First-principles data

compound, space group, case, theory, remark, result, experiment
anatase (TiO₂), -, "(100)-plane biaxial strain: +1.6%, cell clamped out of plane", GGA-PBE, -, harmonic average of the effective mass of holes over crystal directions 1.523 m_e; strain energy per atom 6.473 meV per atom; average in-plane stress (tensile positive) 5.750 GPa, "unstrained TiO2 (anatase, I41/amd): hole mass = 0.8 m_e"
19H-SiC, -, (10-10) plane strained biaxially by +1%, GGA-PBE, -, strain energy per atom 2.977 meV per atom; average in-plane stress (tensile positive) 5.170 GPa, -
NbMo3S8, Imm2, "-2.4% uniaxial strain along [100], other dimensions held", LDA, doubtful, DOS within ~0.4 eV of E_F 0.245 states/eV per atom, -
HfSi₃C₄, P3m1, -, HSE06@PBE, -, calculated band gap 1.71 eV, -
zircon-type YAsO₄, I4₁/amd, uniaxial strain ε = +0.8% along [100], GGA-PBE, without LO-TO splitting, highest Γ-point phonon frequency 833 cm^-1, unstrained YAsO4 (I41/amd): highest zone-centre phonon = 896 cm⁻¹ (Raman)
SrTiO₃, R3m, -, MACE-MPA-0 (machine-learned potential), -, heat of formation -3.30 eV atom⁻¹, "SrTiO3 (Pm-3m): formation enthalpy = -1671 kJ/mol (298 K, Kubaschewski's thermochemical tables)"
LiTi3O4, Cmmm, at 10 GPa, GGA-PBE, -, DOS within ~0.2 eV of E_F 0.425 states/eV per atom, -
ScB₅N₆, R32, -, PBE+D3(BJ), -, mean atomic volume 9.5 Å^3/atom, -
Mo₂FeB₂, P4/mbm, "+2% strain along the [100] axis, no transverse cell relaxation", GGA-PBE, -, calculated band gap 0.00 eV, -
MgGeO₃ ilmenite, -, under an applied pressure of 3 GPa, rigid-ion Morse (force field), -, mean atomic volume 9.8 Å^3/atom, MgGeO3 (R-3) at ambient pressure: volume = 9.67 Å³/atom (diffraction)
Pr₂O₃, P6/mmm, -, GGA-PBEsol, -, largest local magnetic moment (spin contribution) 1.847 μ_B; relative energy vs. the P-3m1 polymorph 212.7 meV per atom, -
Nb₄CN₃, Cmmm, -, r²SCAN, -, heat of formation -1.07 eV atom⁻¹, -
W₃O₈, Cmmm, (001) plane strained biaxially by +1.5%, rSCAN, doubtful, DOS within ~0.4 eV of E_F 0.331 states/eV per atom, -
SnGe₂Te₃, P1, "P1-type order, 50% pairs of dissimilar atoms", GGA-PBE, -, energy relative to the ordered Cm structure -1.646 meV per atom, -
FeCoNi₂, Pmm2, uniaxial strain ε = +0.5% along [001], GGA-PBE, -, net magnetization 1.43 μB per atom, -
Rb2KVF6, Fm-3m, "-3.6% uniaxial strain along [111], other dimensions held", WC, -, net magnetization 0.20 μB per atom, -
Ba₂SnZrO₆, P4/mmm, -, SevenNet-l3i5 (machine-learned potential), -, heat of formation -2.73 eV atom⁻¹, -
SnGeO₄, Cmmm, applied [010]–[001] shear of +0.75%, PBE+D3(BJ), -, calculated band gap 0.58 eV, -
θ-Al₂O₃, -, uniaxial strain ε = +1.5% along [010], GGA-PBEsol, -, electron effective mass 0.36 m_e, -
MnTaC₂, Amm2, same cell size and shape as MnVC₂, GGA-PBE, -, net magnetization 0.13 μB per atom, -
Tl₄SnS₄, P-43m, -, PET-MAD-S 1.6 (machine-learned potential), -, heat of formation -0.44 eV atom⁻¹, -
MgAl₂, Fd-3m, -, GGA-PBEsol, -, DOS within ~0.2 eV of E_F 0.347 states/eV per atom, -
MoSTe, -, "nanosheet, biaxial in-plane strain ε = -2%", PET-OMat-S (machine-learned potential), -, strain energy per atom 11.57 meV per atom; mean normal membrane stress (tension positive) -2.965 N/m, -
Mn₆AuAlC₂, P4/mmm, -, PET-OMat-S (machine-learned potential), without LO-TO splitting, highest Γ-point phonon frequency 671 cm^-1, -
La₂ScAlO₆, P4/mmm, -, MACE-MPA-0 (machine-learned potential), -, frequency of the lowest Γ-point optical mode (negative values denote imaginary frequencies) -94.71 cm^-1, -
WPtS₄, P2/m, -, GGA-PBE, doubtful: it includes the strain energy of another functional's geometry, heat of formation -0.37 eV atom⁻¹, -
K₂SnCl₆, Fm-3m, uniaxial strain ε = -1.2% along [110], GW (G0W0 from PBE), -, calculated band gap 4.62 eV, -
FeS, F-43m, -, GGA-PBE, -, DOS within ~0.2 eV of E_F 0.778 states/eV per atom; average v_F 4.250 10⁵ m/s; spin polarization around the Fermi energy 24.46 %; largest local magnetic moment (spin contribution) 0.529 μ_B; relative energy vs. the P63/mmc polymorph -45.25 meV per atom, "FeS (hexagonal): ordered moment = 4 μB (for Fe, neutron diffraction)"
Au₂BiScO₄, P-3m1, -, HSE06, -, calculated direct band gap 2.905 eV, -
AlInGa₂As₄, P-4m2, uniaxial strain ε = -2.25% along [110], GGA-PBEsol, -, strain energy per atom 2.552 meV per atom; stress along the uniaxial loading direction (positive for tension) -1.438 GPa, -
SnZnO₂, P4mm, -, r²SCAN, doubtful, harmonic average of the effective mass of holes over crystal directions 1.823 m_e, -
Ta₃Nb₄VN₈, Cm, (001) plane strained biaxially by -2.4%, GGA-PBEsol, -, DOS within ~0.4 eV of E_F 0.111 states/eV per atom; strain energy per atom 30.26 meV per atom; average in-plane stress (tensile positive) -20.27 GPa, -